crystal, space group, system, measured, theory, remark, result
Zn4Sr, "I4/mmm, no. 139", -, -, HSE06, -, calculated energy gap 0.00 eV
GaPtSc, "P-6m2, no. 187", -, -, HSE06, -, ΘD (elastic) 272.3 K
RuTaP, "F-43m, no. 216", -, -, HSE03, -, calculated energy gap 1.08 eV
CuCdSb2, "Amm2, no. 38", at the lattice parameters of AuCuSb2, -, MS-PBEl, -, calculated energy gap 0.00 eV
Al3Cu2Sc, "P6/mmm, no. 191", -, -, r²SCAN, -, lowest optical phonon frequency at Γ (imaginary shown as negative) 90.87 cm-1
ordered GaP0.25As0.75, "Pm, no. 6", -, "GaP0.25As0.75 (alloy, F-43m): band gap 1.72 eV (film, photoluminescence)", LDA, -, calculated direct band gap 0.707 eV
Al3P2As, "P-4m2, no. 115", -, -, GGA-PBEsol, -, lowest optical phonon frequency at Γ (imaginary shown as negative) 70.79 cm-1; mean high-frequency relative permittivity 8.687; orientation-averaged phonon thermal conductivity at 300 K 37.60 W/mK; basal-plane (⊥ c) lattice thermal conductivity at T = 300 K 43.38 W/mK; c-axis component of the lattice thermal conductivity tensor at 300 K 26.04 W/mK; lattice thermal conductivity (κxx + κyy + κzz)/3 at 300 K with one isotope per element 37.60 W/mK
HgMg4S2Se3, "R3m, no. 160", -, -, HSE06, -, formation energy -1.24 eV per atom
GeTe, Cmcm, -, -, mBEEF, -, DOS near EF (about ±0.2 eV) 0.156 states/eV per atom; mean magnitude of the group velocity on the Fermi surface 6.150 10⁵ m/s
weberite-type TaLa3O7, -, uniaxial strain ε = -2% along [010], -, GGA-PBEsol, -, lowest optical phonon frequency at Γ (imaginary shown as negative) 43.71 cm-1; mean high-frequency relative permittivity 4.949; long-wavelength refractive index n∞ averaged over polarisation directions 2.225
B6C, R-3m, -, -, HSE06, -, lowest optical phonon frequency at Γ (imaginary shown as negative) 434.5 cm-1
Sn5C3, "I-42m, no. 121", -, -, GGA-PBEsol, -, formation energy 0.85 eV per atom
K3GeSe3, "C2/m, no. 12", biaxially strained by -1.2% in the (010) plane, -, r²SCAN, -, calculated direct band gap 2.382 eV
Cd3STe2, Imm2, "-3% biaxial strain in the (001) plane, other dimensions held", -, r²SCAN, -, lowest optical phonon frequency at Γ (imaginary shown as negative) 27.98 cm-1
Zn2RuSc2, "I4/mmm, no. 139", -, -, r²SCAN, -, ħω_p (directional average) 4.573 eV; in-plane Drude plasma frequency 3.900 eV; unscreened plasma frequency along c 5.686 eV; orientation-averaged ρλ product 18.08 10⁻¹⁶ Ω m²; resistivity–mean free path product in the basal plane 26.53 10⁻¹⁶ Ω m²; ρ0λ along c 11.05 10⁻¹⁶ Ω m²
Sr2CoZnO2Se2, P3m1, -1.5% uniaxial strain along [11-20], -, GGA-PBEsol, not the ground state, lowest optical phonon frequency at Γ (imaginary shown as negative) 56.80 cm-1
GeTiO4, "Cc, no. 9", -, -, PBEsol+DMFT, -, calculated energy gap 5.87 eV
rhombohedral perovskite NiPrO3, -, -, -, MS1, -, net spin moment 0.60 μ_B/atom
Cd2Mg4SOTe4, C2, -, -, r²SCAN, -, "density 4.386 g/cm3; ⟨dNN⟩ 2.487 Å; a-axis length 6.161 Å; length of lattice vector b 17.56 Å; c 6.164 Å; ∠(a, c) of the conventional cell 90.92 degrees"
RbScC2S4O2, P-1, -, -, r²SCAN, doubtful, me* 1.10 mₑ
Ag2Ge4Sb5As, "Cm, no. 8", -, -, r²SCAN, -, volume per atom 28.9 Å^3/atom
Rh4TiZrHf6, "I4mm, no. 107", -, -, mBEEF, -, volume per atom 17.8 Å^3/atom
ordered Mg0.5Zn0.5Se, "P3m1, no. 156", P = 3 GPa, -, GGA-PBEsol, without LO-TO splitting, maximum zone-center phonon frequency (no LO-TO splitting) 312 cm-1
HgGa4Sb4Te, R3m, -, -, HSE06, -, formation energy -0.25 eV per atom
WLuO4, "P2/c, no. 13", P = 15 GPa, -, HSEsol, "doubtful: the run may have ended in a false, metastable or unconverged electronic or spin state", calculated energy gap 0.00 eV
Be2Si2As3P, "C2, no. 5", -, -, r²SCAN+D3(BJ), -, hole eff. mass (directional harmonic avg.) 0.248 mₑ
VCsP2, "Fd-3m, no. 227", -, -, PBEsol+DMFT, -, maximum dynamically screened moment of a d shell in the paramagnetic state 0.218 Bohr magnetons; instantaneous d-shell moment (maximum over sites) 1.822 Bohr magnetons; m*/m_band 1.231
SnRaLiNaSe4, "I-4, no. 82", -, -, HSE06, -, calculated energy gap 2.90 eV
ScGaAl2N4, Cmmm, -, -, r²SCAN, -, formation energy -1.25 eV per atom
pyrochlore V2Lu2O7, -, P = 12 GPa, -, GGA-PBEsol, without LO-TO splitting, maximum zone-center phonon frequency (no LO-TO splitting) 710 cm-1
Na2LiTaO4, Cm, -, -, SevenNet-l3i5 (machine-learned potential), doubtful: the cell and its end members may not have kept one structure, formation energy referenced to the C2/m phases of Li3TaO4 and Na3TaO4 21.62 meV per atom
barium nickelate, "P63mc, no. 186", -, -, GGA-PBEsol, -, formation energy -1.78 eV per atom